According to r2SCAN, Pt2NiAl [P4/mmm] has a modulus of elasticity in shear of 108 GPa and a Young's modulus of 279 GPa.

According to r²SCAN+rVV10, Hg4Te2SeS [I-42m] has a theoretical electronic band gap of 0.00 eV.

At the HSE06 level, Ca3N4 [P-1] shows a theoretical electronic band gap of 1.06 eV.

According to r²SCAN+D4, uranyl selenite [C2/c] has a magnetic moment of 0.00 μ_B/atom.

At the r2SCAN level, Hf6Pd2CuAl3 [R-3m] shows an E_f of -0.48 eV/atom.

At the r2SCAN level, Ta5W17Ge2 [P4mm] shows a volume per atom of 16.2 A^3/atom.

According to r2SCAN, Zn2Ti4N3 [P-3m1] has a magnetic moment of 0.00 μ_B/atom.

According to r2SCAN, Zr4C3N [R-3m] has a volume per atom of 12.8 A^3/atom.

At the r²SCAN+U level, Cu5Al5GeO12 [Pm] shows a modulus of elasticity in shear of 56 GPa and a Young's modulus of 141 GPa.

At the r²SCAN+rVV10 level, hcp silver shows a mass per unit volume of 10.56 g/cm^3, an E_hull (compound itself excluded from the hull) of 5 meV per atom, a cohesive energy (E_coh) of 3.16 eV/atom and a density of states at the Fermi level of 0.27 per eV per atom. In experiments on Ag (Fm-3m), the cohesive energy is 68 kcal/mol (at 0 K). In experiments on Ag (cubic close-packed, Fm-3m), the density is 10.5 g/cm³.

According to r²SCAN+rVV10, CsK3Si2As4 [Pmma] has a magnetic moment of 0.00 μ_B/atom.

At the r2SCAN level, Mn8Pt7Be [I4/mmm] shows a K_0 of 163 GPa.

At the r2SCAN level, CsIr3O6 [P-31m] (remark: the magnetic order is undecided) shows a magnetic moment of 0.07 μ_B/atom.

According to r²SCAN+rVV10, BeSnF4 [Cm] has a theoretical electronic band gap of 4.81 eV.

At the r2SCAN level, YCuOTe [P4/nmm] shows a K_0 of 82 GPa.

At the HSE06 level, FeSi14H12 [P3] shows a theoretical smallest valence-to-conduction band separation at the same k-point of 2.25 eV.

According to r2SCAN, LaY5W4Sb2O24(21-1) [P2] has a surface energy γ of 0.71 J m⁻².

At the r2SCAN level, LiSc2Hf4Hg2B12(0001) [P-3m1] shows a surface energy γ of 0.70 J m⁻².

At the r2SCAN level, Zn2TaV3O12 [P1] shows a mass per unit volume of 5.34 g/cm^3 and a cohesive energy (E_coh) of 5.70 eV/atom.

At the r2SCAN level, NiSn [P63/mmc] shows a volume per atom of 17.0 A^3/atom. Experiment gives it a volume of 18.18 Å³/atom (diffraction).

According to r2SCAN, Sc4Zr3Ta4C8 [C2/m] has a modulus of elasticity in shear of 99 GPa and a Young's modulus of 242 GPa.

According to r2SCAN, the (031) surface of BaCuSi [Immm] has a work function Φ of 2.86 eV.

According to r2SCAN, antifluorite dicalcium germanide has a volume per atom of 30.7 A^3/atom. When Ca2Ge (P63mc) is measured, the volume is 31.39 Å³/atom (diffraction).

According to r²SCAN+rVV10, HgScInSnS6(10-1) [P2/c] has a surface energy γ of 0.46 J m⁻².

At the r2SCAN level, Cu4Ga3IrTe8 [P-4] shows a mass per unit volume of 6.48 g/cm^3, an E_hull (compound itself excluded from the hull) of 112 meV per atom, a cohesive energy (E_coh) of 3.30 eV/atom and a density of states at the Fermi level of 0.31 per eV per atom.

At the r2SCAN level, A15 Mo3Ga(111) [Pm-3n] shows a surface energy γ of 3.11 J m⁻².

At the r2SCAN level, LuHf2O5I [P21/c] shows a modulus of elasticity in shear of 33 GPa and a Young's modulus of 83 GPa.

According to r²SCAN+rVV10, W3Te4 [R-3] has an E_f of -0.06 eV/atom.

According to r²SCAN+rVV10, aluminum thiophosphate [P-42c] has a volume per atom of 24.0 A^3/atom. Experiment gives AlPS4 (P222) a volume of 23.99 Å³/atom (diffraction).

According to r²SCAN+rVV10, NiSc7I12 [R-3] (remark: the magnetic order is undecided) has a maximum local magnetic moment of 0.51 Bohr magnetons, a saturation magnetization of 0.00 T and an energy change from FM to the most stable non-FM ordering of 0.0 meV per magnetic atom.

At the r²SCAN+U level, high-pressure δ-vanadium pentoxide shows a magnetic moment of 0.00 μ_B/atom.

According to r²SCAN+rVV10, LiGeB6 [Cmce] has a mass per unit volume of 3.33 g/cm^3, an E_hull (compound itself excluded from the hull) of -31 meV per atom and a cohesive energy (E_coh) of 5.61 eV/atom.